SCAN predicts that Al2GeTe (I-42d) (+0.75% shear strain between [100] and [001]) has a calculated smallest direct gap of 1.267 eV.

r²SCAN+D3(BJ)-ATM gives orthorhombic Be2N3P (Cmc21, #36) (uniaxial [001] strain of -0.75%) a calculated smallest direct gap of 5.693 eV.

GW (G₀W₀@r²SCAN) predicts that orthorhombic HfNa2Rb2Te4 (C222, #21) (same cell size and shape as Cs2Na2HfTe4) has a calculated smallest direct gap of 3.719 eV.

HSE06 gives monoclinic ordered CdSe0.5S0.5 (C2/m, #12) a calculated smallest direct gap of 0.774 eV.

LDA gives CsLiCu2Br4 (I222) (+0.5% uniaxial strain along [100]) a calculated smallest direct gap of 2.658 eV.

HSE06 gives rhombohedral ordered Mg0.5Zn0.5O (R3m, #160) (under 4 GPa) a calculated smallest direct gap of 3.350 eV. When Mg0.5Zn0.5O (alloy, P63mc) is measured, the band gap is 4.5 eV (film).

r²SCAN+SOC predicts that triclinic ordered CuHgScTe0.5S2.5 (P1, #1) has a calculated smallest direct gap of 0.879 eV.

HSE06 gives zinc-blende GaSb (F-43m) (-1% biaxial strain in the (001) plane) a calculated smallest direct gap of 0.854 eV, an energy relative to the unstrained cell of 1.927 meV/atom and a mean in-plane stress, positive in tension of -0.983 GPa. In the lab, unstrained GaSb (sphalerite, F-43m) shows a band gap of 0.68 eV (298 K).

rSCAN predicts that TiOs2Si (Fm-3m) (remark: doubtful: the gap is so narrow that the bands may be crossed or inverted) has a calculated smallest direct gap of 0.508 eV.

DD-r²SCANH predicts that rhombohedral BiMgO3 (R3, #146) has a calculated smallest direct gap of 3.192 eV.

HSE06 predicts that tetragonal CGe (P42/mnm, #136) has a calculated smallest direct gap of 3.234 eV.

HSE06 gives cubic ordered Cd0.75Zn0.25S (P-43m, #215) (under 3 GPa) a calculated smallest direct gap of 2.289 eV.